Calculated properties

Within r²SCAN+rVV10, C8H22I4N2Pb [P21/c] is found to have an atomic volume of 13.0 A^3/atom.
Within r2SCAN, Hf4GaGe [I422] is found to have an atomic volume of 19.4 A^3/atom.
CrNiRhPt [Pmmm] was studied in r2SCAN, where its atomic volume equals 13.3 A^3/atom.
CuInZrS3 [P21/m] was studied in r2SCAN, where its atomic volume equals 22.1 A^3/atom.
CrSnS2 [Cm] was studied in r²SCAN+rVV10, where its atomic volume equals 20.2 A^3/atom.
TiFe2Pd6 [Fmmm] was studied in r2SCAN, where its atomic volume equals 14.6 A^3/atom.
Within r2SCAN, V4WRu3 [Pmmm] is found to have an atomic volume of 13.6 A^3/atom.
Ba2CaPtO6 [Fm-3m] was studied in r2SCAN, where its atomic volume equals 14.7 A^3/atom.
SrPdIn [Pbcm] was studied in r2SCAN, where its atomic volume equals 25.6 A^3/atom.
Within r²SCAN+rVV10, Y3ZnS [Pnma] is found to have an atomic volume of 24.8 A^3/atom.
Ba2GdBiO6 [C2/m] was studied in r2SCAN, where its atomic volume equals 16.2 A^3/atom.
Sc6MgPt5 [Immm] was studied in r2SCAN, where its atomic volume equals 18.2 A^3/atom.
Within r2SCAN, Rh3SbTe [Pmc21] is found to have an atomic volume of 19.4 A^3/atom.
Within r²SCAN+rVV10, Tl2Ag2PuTe4 [C2/m] is found to have an atomic volume of 30.6 A^3/atom.
Within r2SCAN, Rb2MoO4 (dirubidium molybdate) [Pnma] is found to have an atomic volume of 20.4 A^3/atom. In the lab, Rb2MoO4 (C2/m) shows a volume of 20.24 Å³/atom (diffraction).
Within r2SCAN, LaMnGa4 [Cmcm] is found to have an atomic volume of 19.4 A^3/atom.
Mn8Ge [Fmmm] was studied in r2SCAN, where its atomic volume equals 14.8 A^3/atom.
Within r2SCAN, Ti3Rh4In [Pmma] is found to have an atomic volume of 15.2 A^3/atom.
LaPt2CuGa2 [Cmmm] was studied in r2SCAN, where its atomic volume equals 17.7 A^3/atom.
C9H12ClN3O4 [P-1] was studied in r²SCAN+rVV10, where its atomic volume equals 8.9 A^3/atom.
SrCa2Rh [Cmcm] was studied in r2SCAN, where its atomic volume equals 32.1 A^3/atom.
La2FeGe2 [C2/m] was studied in r2SCAN, where its atomic volume equals 23.9 A^3/atom.
Within r2SCAN, LaAsO [P21/m] is found to have an atomic volume of 20.7 A^3/atom.
CsTlSnCl4 [I4mm] was studied in r²SCAN+rVV10, where its atomic volume equals 35.2 A^3/atom.